First-principles data

Crystal, Space group, Method, Remark, E_f [eV atom⁻¹], measured
BaLa2Ni, R3m, BLYP, doubtful: it includes the strain energy of another functional's geometry, -0.16, -
L12 AlPt3, -, PBEsol, -, -0.71, AlPt3 (P4/mbm): formation enthalpy -280 kJ/mol (quoted from the de Boer 1988 and Pretorius 1991 compilations)
Ba2PtO4, Pbam, PBEsol, -, -1.81, -
LiAgIn2Se3S, P1, MACE-MPA-0+D3(BJ) (machine-learned potential), -, -0.66, -
CuAu-ordered CuInS2, P-4m2, r2SCAN+D3(BJ)-ATM, -, -0.69, CuInS2 (I-42d): formation enthalpy -221.7 kJ/mol
AlGa3P2AsSb, Pmm2, PET-MAD-S 1.6+D3(BJ) (machine-learned potential), -, -0.42, -
La2BCl, R-3m, AM05, -, -0.78, -
Zr6CdGa, Pm-3, HSE06, doubtful: it includes the strain energy of another functional's geometry, -0.19, -